Compound & Symmetry & Case & Method & Remark & Result & experiment \\
\hline
FeIrMn2 & Fm-3m & neutral Ir vacancy defect, supercell size: 32 atoms, reference: pure elements & GGA-PBE & - & defect formation energy 2.3 eV & - \\
Mg2O3Zn & P-3m1 & neutral O vacancy defect (next to 6 Mg), supercell size: 24 atoms, reference: pure elements & r²SCAN & - & defect formation energy 7.3 eV & - \\
BCo2 & I4/mcm & (101) facet, t_film = 7.9 Å & GGA-PBE & doubtful: it includes the strain energy of another functional's geometry & surface formation energy 2.9 J m-2 & - \\
CGeSi2 & P3m1 & neutral H in an interstitial position, 32-atom supercell & r²SCAN & - & largest atomic shift in the host crystal 0.511 angstrom & - \\
CdCl2 & R-3m & sheet, 2 layers & PBE+D3(BJ) & doubtful & hole conductivity effective mass (directional harmonic mean) 1.165 mₑ & - \\
AlGaNP & P3m1 & (11-20) facet, t_film = 3.5 Å & GGA-PBEsol & - & CBM depth below vacuum 3.2 eV & - \\
RhRu2 & P-3m1 & (10-10) facet, t_film = 11.7 Å & GGA-PBE & - & work function 4.6 eV & - \\
GaSe & - & Hg-on-Ga substitution in a sheet, doped with 12.5% mercury, biaxially strained in-plane by -1% & GGA-PBEsol & doubtful & work function 5.8 eV & - \\
Ba2CaO9Zr3 & Amm2 & - & GGA-PBEsol & doubtful & hole conductivity effective mass (directional harmonic mean) 1.293 mₑ & - \\
vulcanite (CuTe) & - & - & PET-MAD-S 1.6 (machine-learned potential) & doubtful: it includes the strain energy of another functional's geometry & E_form -0.1 eV/atom & formation enthalpy = -23.5 kJ/mol (give or take 0.016, at 298 K, from the electromotive force of cells) \\
InGaN2 & Pm & - & GGA-PBE & - & avg. distance from Ga to its 4 NNs 2.015 angstrom & - \\
Sc2VN3 & P-3m1 & (10-10) surface, 13.3 Å film & GGA-PBE & - & DOS within ~0.2 eV of EF 0.411 states/eV per atom & - \\
SnSb & I-4m2 & (100) surface, 6.0 Å film & GGA-PBEsol & - & average distance from each atom to its closest neighbor 3.054 angstrom; height difference between the highest and lowest nuclei in the film 3.357 angstrom; shortest interatomic distance 3.054 angstrom & - \\
WMo & Cmmm & - & r²SCAN & - & DOS within ~0.4 eV of EF 0.507 states/eV per atom & - \\
HfO4Ti & - & (001) slab, ≈7-Å-thick layer with the outermost O substituted by Te, indices in the ordered crystal's lattice basis & TPSS & - & CBM depth below vacuum 4.6 eV & - \\
InAlN2 & Cm & (010) surface, 5.0 Å film & r²SCAN & - & IP 5.3 eV & - \\
CuInTe2 & I-42d & (110) surface, 6.7 Å film & GGA-PBEsol & doubtful: it includes the strain energy of another functional's geometry & surface formation energy 0.4 J m-2 & - \\
SSeW & - & 2D sheet & GGA-PBE & doubtful & IP 5.8 eV & - \\
CdIn & Cmmm & - & PET-MAD-S 1.6 (machine-learned potential) & - & E_form 0.0 eV/atom & - \\
CSSiZn & R3m & (11-20) facet, t_film = 4.9 Å & PBE+D3(BJ) & - & work function 4.5 eV & - \\
BCCa4Si6 & R3 & - & GGA-PBE & - & mass density 2.654 g cm⁻³; average distance from each atom to its closest neighbor 2.324 angstrom; unit cell dimension a 8.447 angstrom; length of lattice vector c 10.68 angstrom; avg. distance from C to its 3 NNs 1.950 angstrom; avg. distance from B to its 3 NNs 2.076 angstrom & - \\
Pd4Se7Te & P3m1 & - & PET-OMAD-S (machine-learned potential) & - & compression modulus 71 GPa & - \\
HfMoN2 & P-6m2 & - & PET-OMat-S (machine-learned potential) & - & elastic tensor component C44 72.72 GPa; ν_VRH 0.365; polycrystalline longitudinal sound velocity 5.923 km s⁻¹; isotropic aggregate VS 2.730 km s⁻¹; θD from elastic constants 393.3 K & - \\
HfNOTi & R3m & F-on-O substitution, 25% F-doped & LDA & - & DOS within ~0.4 eV of EF 0.461 states/eV per atom & - \\